When MnCuSrGe2 (space group I-4m2) (+3% axial strain in the [001] direction) is calculated with HSEsol, the calculated band-gap energy is 0.00 eV.
When gamma-Ti3O5 (space group C2/c) (-3.6% axial strain along [100] at fixed cross-section) is calculated with GGA-PBEsol, the calculated band-gap energy is 0.00 eV. In experiments on unstrained Ti3O5 (C2/m), the band gap is 0.14 eV.
We ran HSE on Fe3Al (space group Fm-3m) (-2.4% uniaxial strain along [111]) and found that its calculated band-gap energy is 0.00 eV. Experiment gives unstrained Fe3Al (Fm-3m) a band gap of 0 eV (metallic, no gap).
We ran HSE on SnInNi (space group F-43m) and found that its calculated band-gap energy is 0.00 eV.
We ran WC on BaTiV2O8 (space group P-3m1) and found that its calculated band-gap energy is 2.25 eV.
When RuPd2NiSi4 (space group Pm) (-0.5% uniaxial strain along [010]) is calculated with r2SCAN-L, the calculated band-gap energy is 0.00 eV.
We ran DD-r2SCANH on Ta4Li3CsO12 (space group Im-3) and found that its calculated band-gap energy is 4.15 eV.
When Cu3AsS4 (space group P-43m) (-2.4% biaxial strain in the (001) plane) is calculated with HSEsol, the calculated band-gap energy is 0.00 eV. As measured, unstrained Cu3AsS4 (phase not stated) has a band gap of 1.24 eV (298 K).
When Al4N2AsSb (space group P3m1) (at 10 GPa) is calculated with r²SCAN, the calculated band-gap energy is 0.00 eV.
When Rh4Ir (space group I4/m) is calculated with HSE, the calculated band-gap energy is 0.00 eV.
When Al4IrRh3 (space group P4/mmm) (at 10 gigapascals) is calculated with HSE12s, the calculated band-gap energy is 0.00 eV.
We ran HSE on In6AlAs5Sb2 (space group R3m) (on the lattice of In6AlP5Sb2) and found that its calculated band-gap energy is 0.21 eV.